r2SCAN predicts that LiCu2F6 (P42/mnm) has a formation energy of -2.10 eV per atom. r2SCAN predicts that Cu2O(PO4) (C2/m, no. 12) has a formation energy of -1.40 eV per atom. r2SCAN gives Chevrel-phase DyMo6S8 a density of 6.06 g/cm³, an energy above competing phases of -27 meV/atom and a states at Fermi level of 0.38 per eV per atom. r2SCAN gives Ti6ZnGe (P-6m2, no. 187) a formation energy of -0.29 eV per atom. r2SCAN predicts that RuRh7Ga8 (Pm-3m, no. 221) has a formation energy of -0.70 eV per atom. r²SCAN+rVV10 gives Mn4SnTe5 (I4/mmm) a volume of 29.8 Å³ per atom. PBE predicts that La2CoGe3 (P6/mmm, no. 191) has a formation energy of -0.71 eV per atom. r2SCAN gives monoclinic copper difluoride a volume of 11.5 Å³ per atom. In experiments on it, the volume is 11.45 Å³/atom (diffraction). PBE gives Sc3RhC4 (C2/m, no. 12) a density of 5.08 g/cm³, an energy above competing phases of -11 meV/atom, a cohesive energy of 6.70 eV/atom and a states at Fermi level of 0.22 per eV per atom. PBE gives La2SnS5 (Pbam, no. 55) a magnetic moment of 0.00 μB per atom. PBE0 predicts that MgBeF4 (I41/amd, no. 141) has a calculated band gap of 11.04 eV. HSE06 gives Li3AlO3 (P-31m, no. 162) a calculated band gap of 6.34 eV. PBE gives Li4Y3Al3Si4 (Immm, no. 71) a density of 3.22 g/cm³, an energy above competing phases of 48 meV/atom, a cohesive energy of 3.85 eV/atom and a states at Fermi level of 0.37 per eV per atom. r²SCAN+U predicts that NaCrTcO4 (Cmc21, no. 36) has a magnetic moment of 0.00 μB per atom. PBE predicts that TiCo4P (R3m, no. 160) has a formation energy of -0.42 eV per atom. PBE gives Cu3NbS4 (copper niobium sulfide) (P-42m, no. 111) a calculated band gap of 1.32 eV. r²SCAN+U gives La2MnRuO6 (P21/c) a largest atomic moment of 4.04 μB, a magnetisation of 0.27 T and a lead of parallel spins over the best other order of -83 meV per magnetic atom. r²SCAN+U gives RbVCl3 (Pm-3m) a volume of 25.2 Å³ per atom. As measured, RbVCl3 (P63/mmc) has a volume of 25.77 Å³/atom (diffraction). r²SCAN+rVV10 gives Na2WTcO6 (R3) a formation energy of -2.09 eV per atom. PBE gives Lu4GaS8 (F-43m, no. 216) a density of 5.35 g/cm³, an energy above competing phases of 141 meV/atom, a cohesive energy of 4.92 eV/atom and a states at Fermi level of 0.64 per eV per atom. r2SCAN gives YWO4Br (C2/m, no. 12) a volume of 17.9 Å³ per atom. r2SCAN gives CaNi5Si3 (Cmcm, no. 63) a density of 5.67 g/cm³, an energy above competing phases of -34 meV/atom, a cohesive energy of 4.97 eV/atom and a states at Fermi level of 0.43 per eV per atom. r2SCAN gives MgGa2 (P63/mmc, no. 194) a magnetic moment of 0.00 μB per atom. HSE06 gives BaBe3O4 (P-62c, no. 190) a calculated least direct gap of 5.96 eV.